DFT results

According to rev-vdW-DF2, TaW3S8 [Pmm2] has an average volume per atom of 18.2 Å3/atom.

According to PBE+D3(BJ), In2GaSe2S [Cm, no. 8] (+1.6% biaxial strain in the (100) plane) has an average volume per atom of 27.3 Å3/atom.

At the rSCAN level, B1 SrTe (+1.2% uniaxial strain along [001]) shows an average volume per atom of 38.0 Å3/atom.

According to PBEsol, SrAl2ZrO6 [Imm2, no. 44] has an average volume per atom of 10.3 Å3/atom.

According to EAM (force field), NiCu2Al3 [Fmm2, no. 42] (remark: doubtful: it relaxed to a cell whose proportions differ from the given one's by over 8%) has an average volume per atom of 14.8 Å3/atom.

According to MEAM (force field), 2H-SiC [P63mc, no. 186] (started as wurtzite) has an average volume per atom of 10.3 Å3/atom. Experimentally, it has a volume of 10.34 Å³/atom (diffraction).

At the PBEsol level, ReMoO6 [P4mm] (+2% uniaxial strain along [100]) shows an average volume per atom of 13.6 Å3/atom.

According to MACE-MPA-0 (machine-learned potential), rhombohedral BiFeO3 [R3c, no. 161] (+3% uniaxial strain along [0001]) (remark: not the ground state) has an average volume per atom of 13.4 Å3/atom. When unstrained BiFeO3 (R3c) is measured, the volume is 12.36 Å³/atom (296 K, diffraction).

At the PBE level, HfZr3S8 [P1, no. 1] shows an average volume per atom of 20.8 Å3/atom.

At the MACE-MPA-0 (machine-learned potential) level, PtPdGeSi [P21/m, no. 11] shows an average volume per atom of 15.8 Å3/atom.

According to SevenNet-0 (machine-learned potential), antiperovskite Co3SnC has an average volume per atom of 11.3 Å3/atom.

According to PBE, Ta3Nb2C5 [R-3m, no. 166] (-1% biaxial strain in the (0001) plane) has an average volume per atom of 11.1 Å3/atom.